With DFT-PBE, we obtain for Ga2Al2P3As (space group Cm) a hole effective mass (harmonic mean over directions) of 0.214 m0. Calculations on a P dopant on a C site in HfZrCN (space group R3m) (1 out of 7) with DFT-PBE (remark: doubtful: it includes the strain energy of another functional's geometry) yield a substitution energy E_sub of 1.2 eV. With DFT (LDA), we obtain for a neutral vacancy on the Al sublattice (next to 3 As and 1 P) in Al2PAs (space group R3m) (52-atom supercell) (remark: doubtful) a total spin moment m_s of the cell of 0.270 μ_B and a maximum site-projected spin moment of 0.054 μ_B. Calculations on TiW2SnS8 (space group C2/m) with DFT-r2SCAN yield a D(E) averaged from about 0.4 eV below to about 0.4 eV above E_F of 0.388 states/eV per atom. Calculations on neutral antisite Ag on the Sb sublattice in beta-AgMgSb (space group P4/nmm) (24-atom simulation cell, with respect to the elemental phases) with PET-OMAD-S (machine-learned potential) yield an E_form of 0.6 eV. Calculations on an As dopant on a Si site (next to 5 Co and 3 Fe) in Fe3Co3Si2 (space group R3m) (12.5% As-doped) with DFT-PBE yield a total spin moment m_s of the cell of 43.41 μ_B and a maximum site-projected spin moment of 2.825 μ_B. With DFT (LDA), we obtain for N substituting for O in xenotime YPO4 (space group I41/amd) (1 in 24) a calculated maximum gap around the Fermi energy of 4.439 eV and a calculated energy of the lowest unoccupied state relative to the highest occupied state of 0.228 eV. Experiment gives undoped YPO4 (I41/amd) an optical gap of 8.55 eV (powder, 7 K, exciton peak in VUV luminescence excitation spectrum). Calculations on a Si dopant on a Zr site in m-zirconia (1 out of 8) with HSE06@PBE yield a calculated maximum gap around the Fermi energy of 5.826 eV and a calculated energy of the lowest unoccupied state relative to the highest occupied state of 5.826 eV. In the lab, undoped ZrO2 (P21/c) shows a band gap of 5.5 eV. With DFT (LDA), we obtain for Ti4Si3Ge (space group Fmmm) a D(E) averaged from about 0.4 eV below to about 0.4 eV above E_F of 0.642 states/eV per atom. Calculations on a N dopant on an O site in alpha-cristobalite germanium dioxide (1 out of 16) with DFT-PBEsol yield a total spin moment m_s of the cell of 1 μ_B and a maximum site-projected spin moment of 0.600 μ_B. Calculations on the (010) surface of TaMo (space group Cmmm) (11.6 Å film) with MACE-MPA-0 (machine-learned potential) yield a γ_surf of 2.7 J/m2. Calculations on the MgCdZn2O4 (11-20) surface (space group P3m1) (5.0 Å thin film) with DFT-PBE yield an electron affinity χ of 4.3 eV. Calculations on Mg3La3Tl2Ga (space group P-6) with PET-OMat-S (machine-learned potential) yield a bulk modulus B_0 of 46 GPa. With PBE+D4, we obtain for a neutral Cl self-interstitial in cesium dichloroiodide (space group R-3m) (32-atom supercell) a total spin moment m_s of the cell of 1 μ_B and a maximum site-projected spin moment of 0.338 μ_B. Calculations on the Au4Cu (001) surface (space group C2/m) (5.8 Å thin film) with DFT-PBEsol yield a workfunction of 5.3 eV. With DFT-PBEsol, we obtain for the HfZrC2 (10-10) surface (space group R-3m) (4.7 Å thin film) an average nearest-neighbor distance of 2.149 Å, a slab thickness between the outermost nuclei of 3.508 Å and a smallest interatomic separation of 2.129 Å. Calculations on a free-standing 2D crystal of BiSb3Se3Te3 (space group Cm) (2 layers thick) with PET-OMAD-S+D3(BJ) (machine-learned potential) yield an energy of cleavage of 0.7 J/m2. Calculations on HfWN2 (space group P-6m2) with PET-OMat-S (machine-learned potential) yield a bulk modulus B_0 of 307 GPa. Calculations on the epsilon-Ag3Sn (100) surface (space group Pmmn) (9.5 Å thin film) with DFT-r2SCAN (remark: doubtful: it includes the strain energy of another functional's geometry) yield a γ_surf of 0.6 J/m2. Calculations on a sheet of Sn5ZnO6 (space group Pmm2) (2 layers) with vdW-DF (remark: doubtful) yield an electron affinity χ of 2.7 eV. Calculations on In3AlGa2Zn3O12 (space group Cm) with HSE06@PBE yield a calculated E_gap of 3.3 eV. Calculations on the anatase hafnium oxide (001) surface (7.9 Å thin film) with DFT-PBE yield an ionization energy of 5.9 eV. Calculations on the InScO3 (100) surface (space group C2/m) (11.6 Å thin film) with DFT-PBE yield an electron affinity χ of 4.2 eV. Calculations on a free-standing 2D crystal of GeSnSTe (space group Amm2) (3 layers thick) with DFT-HSE06 (remark: doubtful) yield a workfunction of 4.6 eV. Calculations on SnPt2S2Se4 (space group C2) with HSE06@PBE yield a calculated E_g (direct) of 1.302 eV. With DFT-PBE, we obtain for a sheet of W2MoTe2SSe3 (remark: doubtful) an electron affinity χ of 3.6 eV. Calculations on the Nb2AsP (010) surface (space group Pc) (9.6 Å thin film) with DFT-PBEsol yield a workfunction of 4.0 eV. Calculations on the Ga2AlAs3 (11-20) surface (space group P3m1) (6.0 Å thin film) with PBE+D3(BJ) yield an electron affinity χ of 4.9 eV. With DFT-PBE, we obtain for the ilmenite cadmium metastannate (11-20) surface (space group R-3) (8.2 Å thin film) an electron affinity χ of 5.6 eV. Calculations on the TiVCo2Si2 (100) surface (space group Pmn21) (3.6 Å thin film) with DFT-PBE yield a workfunction of 4.6 eV. With DFT-PBEsol, we obtain for cobalt aluminide (space group R-3m) a total magnetic moment per atom of 0.3 μ_B/atom. With PBEsol+D3(BJ), we obtain for LaZn3Pb2 (space group P6/mmm) (remark: doubtful) a D(E) averaged from about 0.4 eV below to about 0.4 eV above E_F of 0.532 states/eV per atom.